Computed values

SiGeC14 (space group Imm2) was studied in PET-OMat-S (machine-learned potential), where its formation energy equals 0.54 eV per atom.
A (100) slab of ordered Ge0.5Si0.5O2 (space group Pmn2_1) (t_film = 8.4 Å) was studied in HSE06@PBE, where its ionization energy equals 8.29 eV.
A two-dimensional structure of SSnTe (space group P3m1) (1L nanosheet) was studied in PBEsol+D3, where its density of states within about 0.2 eV of the Fermi level equals 0.383 states/eV per atom.
A two-dimensional structure of MoS2Se2W (space group Cm) (2L) was studied in PBE+D3(BJ) (remark: doubtful), where its electron effective mass equals 0.78 electron masses.
Within PBE+D3(BJ), a sheet of ZrSnS2Se2 (space group P2/m) (1 layer) is found to have a formation energy of -0.81 eV per atom.
Within r²SCAN, a (001) slab of ordered NiGe0.5Si0.5 (space group P2_1) (t_film = 9.2 Å) is found to have a density of states within about 0.2 eV of the Fermi level of 0.280 states/eV per atom.
Within MACE-MPA-0 (machine-learned potential), a (010) slab of NiSb2 (nickel diantimonide) (space group Pnnm) (t_film = 12.7 Å) is found to have a surface energy of 0.60 J/m².
Within HSE06@PBE, a (111) slab of CaF2 (calcium fluoride) (space group Fm-3m) (t_film = 9.4 Å) is found to have a theoretical smallest direct gap of 8.962 eV. Measurements on bulk CaF2 (Fm-3m) find a smallest direct gap of 12.1 eV (far-UV reflectance).